We ran r²SCAN on a neutral Sn vacancy (site 1 of 2) in HfSn3O8 (C222) (36-atom cell, from the pure elements) and found that its energy of formation is 13.0 eV.
When orthorhombic cesium strontium bromide (100) (Pnma) (film 12.6 angstroms in thickness) is calculated with PBE+D4 (remark: doubtful: it includes the strain energy of another functional's geometry), the E_surf is 0.3 J/m2.
We ran PBEsol on orthorhombic ordered W0.25Mo0.75 (010) (Cmmm) (film 6.7 angstroms in thickness) and found that its average nearest-neighbor distance is 2.650 angstrom, its height difference between the highest and lowest nuclei in the film is 4.299 angstrom and its min. internuclear distance is 2.642 angstrom.
We ran PBEsol on a neutral neodymium vacancy in a sheet of NdLaTe6 (neodymium lanthanum telluride) (cell size N_atoms = 32) and found that its height difference Δz between the highest and lowest atoms is 9.213 angstrom, its mean radial displacement of the defect's first coordination shell (positive outward) is -0.042 angstrom and its maximum atomic displacement in the host lattice is 0.154 angstrom.
We ran PBE+D3(BJ) on Hf2ZrS3Se3 (P3m1) and found that its K_0 is 38 GPa.
We ran PET-OMat-S (machine-learned potential) on In3Al2As4Sb (Cm) and found that its Debye temperature from elastic constants is 262.7 K.
When cubic ordered Hf0.25Zr0.75C (Pm-3m) is calculated with r2SCAN+rVV10 (remark: doubtful: it includes the strain energy of another functional's geometry), the ΔE_mix vs. Fm-3m HfC and Fm-3m ZrC is 4.456 meV/atom.
Measurements on GeBiSbTe4 (trigonal, R-3m) find a band gap of 0.2 eV. We ran HSEsol on rhombohedral GeBiSbTe4 (R3m) and found that its calculated min. direct gap is 0.626 eV.
When substitutional tin on the antimony site in trigonal In2AlAs2Sb (P3m1) (biaxially strained by -1.6% in the ordered crystal's own (0001) plane, 1 out of 4) is calculated with MACE-MPA-0 (machine-learned potential), the substitutional energy is 0.4 eV.
When a nanosheet of 4Ha-niobium diselenide (2 layers thick) is calculated with PBE+D3(BJ), the D(E) averaged from about 0.2 eV below to about 0.2 eV above E_F is 0.859 states/eV per atom.
We ran vdW-DF-cx on 9R lithium (11-20) (film 4.6 angstroms in thickness) and found that its D(E) averaged from about 0.4 eV below to about 0.4 eV above E_F is 0.493 states/eV per atom.
We ran r²SCAN on a neutral He interstitial in Ga5N2As3 (Cm) (30-atom cell) and found that its maximum atomic displacement in the host lattice is 0.122 angstrom.
When trigonal lithium thiogallate (P-3m1) is calculated with PW91, the electron effective mass m* is 0.39 m_e.
In experiments on GaP (cubic, F-43m), the electron affinity is 4 eV. We ran SCAN on hexagonal gallium phosphide (10-10) (film 13.4 angstroms in thickness) and found that its E_vac − E_CBM is 3.9 eV.
When a neutral sulfur vacancy (site 6 of 7) in trigonal WNb3S7Se (P3m1) (cell size N_atoms = 36) is calculated with PBE+D3(BJ) (remark: doubtful), the D(E) averaged from about 0.4 eV below to about 0.4 eV above E_F is 0.570 states/eV per atom.
We ran HSE06@PBE on monoclinic InB2Al3P6 (Cm) and found that its calculated bandgap is 1.1 eV.
When tetragonal Rb2KAsClF5 (I4mm) is calculated with SCAN (remark: doubtful: it includes the strain energy of another functional's geometry), the E_form is -2.6 eV atom⁻¹.
We ran HSE06+D3(BJ)-ATM on a thin (100)-oriented layer of vanadium dioxide (~11 Å thick) (remark: doubtful: this k-mesh is coarse for a metal) and found that its work function Φ is 6.1 eV.
We ran PBE+U on monoclinic magnesium metavanadate (010) (C2/m) (film 5.2 angstroms in thickness) (remark: doubtful: it includes the strain energy of another functional's geometry) and found that its E_surf is 0.4 J/m2.
We ran SevenNet-0 (machine-learned potential) on cubic Co-Cu compound CoCu3 (Pm-3m) and found that its longitudinal sound speed in the polycrystalline material is 4.960 km s⁻¹, its polycrystalline transverse sound velocity is 2.258 km s⁻¹ and its Debye temperature from elastic constants is 333.1 K.
We ran optB86b-vdW on a (11-20)-oriented surface of trigonal CoNiAs2 (cobalt nickel arsenide) (P-3m1) (film 5.4 angstroms in thickness) and found that its D(E) averaged from about 0.2 eV below to about 0.2 eV above E_F is 0.798 states/eV per atom.
We ran SevenNet-0 (machine-learned potential) on substitutional nitrogen on the oxygen site (site 2 of 7) in triclinic ScInSiGeO7 (P1) (1 out of 21) and found that its substitutional energy is 4.8 eV.
When rhombohedral Ti4CN3 (R-3m) is calculated with PBEsol, the D(E) averaged from about 0.2 eV below to about 0.2 eV above E_F is 0.361 states/eV per atom.
When orthorhombic Ga3AsSb2 (100) (Imm2) (film 6.4 angstroms in thickness) is calculated with PET-MAD-S 1.6 (machine-learned potential), the E_surf is 0.6 J/m2.
When rhombohedral ordered Ba0.2Sr0.8 (R-3m) is calculated with rev-vdW-DF2, the cell volume per atom is 56 A^3/atom.
When a nanosheet of hexagonal MoSeTe (P6_3mc) (3 layers thick) is calculated with HSE06@PBE (remark: doubtful: the step to a band edge, which was taken from another method's bands, may not hold here), the calculated min. direct gap is 0.790 eV.
When orthorhombic AgCoAlO3 (silver cobalt aluminum oxide) (Imm2) is calculated with PBE+rVV10L (remark: not the ground state), the calculated bandgap is 0.0 eV.
In the lab, MgGeO3 (C2/c) shows a volume of 10.88 Å³/atom (293 K, diffraction). We ran PBE on MgGeO3 (C2/m) and found that its cell volume per atom is 11 A^3/atom.
When scheelite-type thorium germanate (001) (film 11.5 angstroms in thickness) is calculated with r²SCAN, the ionization energy is 7.0 eV.
Experiment gives Ag (Fm-3m) a mean surface energy of 1.13 J/m² (solid-vapor). We ran WC on the (111) surface of Ag (Fm-3m) (9.4 Å film) (remark: doubtful: it includes the strain energy of another functional's geometry) and found that its E_surf is 1.0 J/m2.
We ran PBE0 on monoclinic thallium tetrachlorozincate (P2_1) and found that its calculated bandgap is 5.7 eV.
When substitutional tellurium on the antimony site (site 1 of 7) in monoclinic Ga4Al3Sb7 (gallium aluminum antimonide) (Cm) (1 out of 21) is calculated with LDA (remark: doubtful: it includes the strain energy of another functional's geometry), the substitutional energy is 0.2 eV.